First-principles data

Within r²SCAN, Zr7Mo5C12 in P-62m is found to have a magnetic moment of 0.00 μB/atom. In the lab, As2O5 (P212121) shows a bulk modulus of 78.1 GPa. Within r²SCAN, orthorhombic As2O5 is found to have a bulk modulus of 97 GPa. Within r2SCAN+U, LiCoP2O7 in P2_1, #4 is found to have a shear modulus of 46 GPa and a Young's modulus of 113 GPa. Within r²SCAN, the ThW6S8(10-11) surface in R-3, #148 is found to have a surface energy of 0.83 J/m2. Ca7La16BeSn8O48 in P1, #1 was studied in HSE06, where its volume equals 14.3 Å³/atom. the Ba2IrO4(001) surface in C2, #5 was studied in r²SCAN (remark: perhaps lowered by a distortion), where its surface energy equals 0.89 J/m2. Sr2Si5N8 in Cc, #9 was studied in an estimate of Ce³⁺'s light (PBEsol ΔSCF and a learned potential's force constants, scaled to measurement), where its estimated energy of Ce³⁺'s 5d-4f emission equals 2.72 eV. ThCo in Cmcm was studied in r²SCAN, where its density equals 11.83 g/cm³, its energy above competing phases equals -55 meV/atom, its cohesive energy equals 5.50 eV/atom and its states at Fermi level equals 0.65 per eV per atom. Within r2SCAN+rVV10, the BiPt2P7F24(01-12) surface in R3m, #160 is found to have a surface energy of 0.12 J/m2. Within r2SCAN+U, the Sm2MnInO6(11-2) surface in P2_1/c, #14 (on: anion) is found to have an adsorption energy of H on an anion of -0.97 eV. Within r2SCAN+rVV10, Ca16Si3Sb2Te7 in Pm is found to have a magnetic moment of 0.00 μB/atom. Within r²SCAN, Hf2MoC3 in P63/mmc is found to have a density of 11.67 g/cm³, a cohesive energy of 7.65 eV/atom and a states at Fermi level of 0.018 per eV per atom. Gd8Y4Al17Si3O45N3 in P1, #1 was studied in r²SCAN, where its formation energy equals -3.37 eV/atom. As measured, ZrO2 (P21/c) has a volume of 11.72 Å³/atom (diffraction). orthorhombic-I ZrO2 was studied in r²SCAN, where its volume equals 11.8 Å³/atom. Within r²SCAN, CaMgMo6Se8 in P-1 is found to have a bulk modulus of 54 GPa. Within r²SCAN, LiBiSe2 in Fd-3m is found to have a binding energy of a hydrogen-like acceptor of 1.9 meV, an orbital radius of a hydrogen-like acceptor of 31.5 Å and a static permittivity that screens a point charge of 113.1. Within r²SCAN, MgPdHg2 in I4/mmm, #139 is found to have a formation energy of -0.28 eV/atom. Within r²SCAN, the (111) surface of Heusler Pd2TiSn in Fm-3m is found to have a work function of 4.77 eV. Within r2SCAN+rVV10, PbGaF7 in P2_1, #4 is found to have an electrons' distance to the next band at their edge of 2.40 eV, a holes' least distance to the next band, among the states near their edge of 0.00 eV, a hole mass in the lightest direction of 10.78 mₑ, a hole mass in the heaviest direction of 22.91 mₑ, a distance from the holes' edge to the other spin's of 0.00 eV and a holes' distance to the next band at their edge of 0.00 eV. NiW4S8 in P6_3mc, #186 was studied in r²SCAN, where its bulk modulus equals 92 GPa. Zr2Mn3Ge in P6_3/mmc, #194 was studied in r²SCAN, where its largest atomic moment equals 3.39 μB, its magnetisation equals 0.00 T, its size of the spin polarisation at Fermi level equals 0.00 % and its lead of parallel spins over the best other order equals -52 meV per magnetic atom. Pd17Se14 in Cmmm, #65 was studied in PBEsol, where its volume equals 18.5 Å³/atom. Experiment gives Bi2S3 (Pnma) a band gap of 1.3 eV (direct). Within HSE06, bismuthinite (Bi2S3) in Pnma, #62 is found to have a calculated band gap of 2.02 eV. Ho2Ni2Cu in Immm, #71 was studied in r²SCAN, where its shear modulus equals 28 GPa and its Young's modulus equals 78 GPa. Within r²SCAN, Nd4Si2O7S3 in I4_1/amd, #141 is found to have an elongation of the equilibrium shape of 1, a flatness of the equilibrium shape of 1.47, a share of the equilibrium shape on its main form of face of 77 %, a mean surface energy of the equilibrium shape of 0.98 J/m², a formation energy of a 5 nm particle of -3.025 eV per atom and a sphericity of the equilibrium shape of 0.88. Within AMSET (on r2SCAN's bands), In12AlP13 in R3, #146 (light: sun, lifetime: 1, gap: HSE06, bands: semilocal) is found to have a mobility of electrons in the cell of 2192.7 cm²/(V s) and a mobility of holes in the cell of 142.4 cm²/(V s). Within r²SCAN, Cs2Ti6O6N3 in P2_1/c, #14 is found to have a shear modulus of 40 GPa and a Young's modulus of 110 GPa. the CsCaPO4(100) surface in I-4, #82 was studied in r²SCAN, where its surface energy equals 0.54 J/m2. Ni31Si12 in P321 was studied in r²SCAN, where its magnetic moment equals 0.00 μB/atom. Within r2SCAN+rVV10, GdBi23TeSe29S6 in Cm, #8 is found to have a shear modulus of 16 GPa and a Young's modulus of 41 GPa. Cu2ThTe3 in Cmcm, #63 was studied in r2SCAN+rVV10, where its calculated band gap equals 0.00 eV. Within r2SCAN+rVV10, the (0001) surface of RaB2O4 in R-3c is found to have a surface energy of 0.56 J/m2.